DFT results

* zinc-blende GaSb (F-43m): MS2 atomic volume 28.8 Å³ per atom
* Ce2O3 (P-3m1): r²SCAN atomic volume 15.8 Å³ per atom; vs observed: Ce2O3 (P321): volume 15.80 Å³/atom (diffraction)
* PbVO3Cl (Pnma), on the r2SCAN+rVV10 structure: GLLB-SC computed min. direct gap 2.99 eV; vs observed: band gap 2.25 eV (powder, diffuse reflectance)
* neighborite (NaMgF3): B3LYP E_form -3.55 eV atom⁻¹; vs observed: formation enthalpy -1702 kJ/mol (powder, 298 K, precipitation calorimetry)
* PbFeO(BO3) (Pnma): r²SCANh elastic stiffness constant C33 120 GPa, elastic stiffness constant C44 72.7 GPa, elastic stiffness constant C66 49.5 GPa
* beta-Ag2MoO4: MS2 E_form -1.11 eV atom⁻¹; vs observed: formation enthalpy -200.5 kcal/mol, or -1.242 eV/atom (298 K)
* CaC2 (I4/mmm): MACE-MPA-0 (a learned potential that was trained on PBE), at its own relaxed structure and not DFT's E_form 0.02 eV atom⁻¹; vs observed: formation enthalpy -59.1 kJ/mol, or -0.204 eV/atom (298 K)
* Fe2Mo3O8 (P63mc): rVV10 atomic volume 11.3 Å³ per atom; vs observed: volume 11.20 Å³/atom (diffraction)
* Al (Fm-3m): r²SCAN+D3 longitudinal sound speed c_l 7.50 km/s, transverse sound speed c_T 4.07 km/s, Debye temperature 541 K; vs observed: longitudinal speed of sound 6.42 km/s (polycrystal, 295 K), transverse speed of sound 3080 m/s (mean value), Debye temperature 375 K
* tetragonal Mo5Si3: HSE06+D3 net magnetization 0.00 μB/atom
* TmPt3 (Pm-3m): optB86b-vdW atomic volume 16.7 Å³ per atom; vs observed: volume 16.48 Å³/atom (diffraction)
* RbSc(SeO3)2 (P63mc): BLYP E_form -1.77 eV atom⁻¹
* Zn2Te3O8 (C2/c): PBEsol atomic volume 14.6 Å³ per atom; vs observed: volume 14.82 Å³/atom (diffraction)
* antifluorite K2S: r²SCAN length of lattice vector a 7.401 Å; vs observed: a = 7.4 Å (cF12)
* η-AuSn4 (Ccce): rev-vdW-DF2 E_form -0.10 eV atom⁻¹; vs observed: AuSn4 (phase not stated): formation enthalpy -9.25 kcal/mol (298.15 K)
* alpha-BeCl2: AM05 (remark: it relaxed far from the starting structure) atomic volume 50.5 Å³ per atom; vs observed: volume 22.58 Å³/atom (diffraction)
* Cs2AgVS4 (Fddd): r²SCAN0 computed min. direct gap 3.57 eV
* Pd(IO3)2 (Pbca): MS2 length of lattice vector a 6.367 Å, unit-cell edge length b 6.267 Å, c-axis length 14.135 Å; vs observed: a = 5.839, b = 6.037, c = 15.071 Å (293 K, diffraction, on the paper's own axes)
* ferberite (FeWO4) (P2/c): r²SCAN+rVV10 cohesive energy E_coh 6.20 eV atom⁻¹
* Mg2Si (Fm-3m), on the r2SCAN structure: G₀W₀@HSE06 computed band gap 0.88 eV; vs observed: band gap 0.77 eV (cubic)
* Rb4Ge(P2S6)2 (C2/c): optB86b-vdW length of lattice vector a 12.134 Å, unit-cell edge length b 7.966 Å, c-axis length 23.593 Å, interaxial angle β 100.00 °
* Cs2ZnGe3Te8 (P212121): vdW-DF3-opt2 E_form -0.39 eV atom⁻¹
* hexagonal FeGe (P6/mmm): r²SCAN+rVV10 atomic volume 14.5 Å³ per atom; vs observed: FeGe (P213): volume 12.89 Å³/atom (diffraction)
* wolframite InTaO4 (P2/c): rev-vdW-DF2 elastic stiffness constant C33 288 GPa, elastic stiffness constant C44 74.4 GPa, elastic stiffness constant C66 70.2 GPa
* Ni3Sn4 (C2/m): HSE06 length of lattice vector a 12.233 Å, unit-cell edge length b 3.970 Å, c-axis length 5.235 Å, interaxial angle β 104.73 °; vs observed: a = 12.214, b = 4.06, c = 5.219 Å (diffraction, on the paper's own axes)
* Li2WO3(TeO3) (P21/c), on the r2SCAN structure: B3LYP computed band gap 5.29 eV
* LuNi (Pnma): LAK atomic volume 19.4 Å³ per atom
* rhombohedral Bi2Se3 (R-3m): rVV10 longitudinal sound speed c_l 3.02 km/s, transverse sound speed c_T 1.72 km/s, Debye temperature 177 K; vs observed: Debye temperature 180 K
* B20 OsSi: MS2 atomic volume 13.3 Å³ per atom; vs observed: volume 13.22 Å³/atom (diffraction)
* TiFe (Pm-3m): rev-vdW-DF2 bulk modulus 203 GPa
* L12 Mn3Ir (Pm-3m): optB88-vdW net magnetization 0.35 μB/atom
* Ti2GeC MAX phase (P63/mmc): r²SCAN+D3 longitudinal sound speed c_l 7.63 km/s, transverse sound speed c_T 4.57 km/s, Debye temperature 638 K; vs observed: Debye temperature 728 K (211 MAX phase, from elastic constants)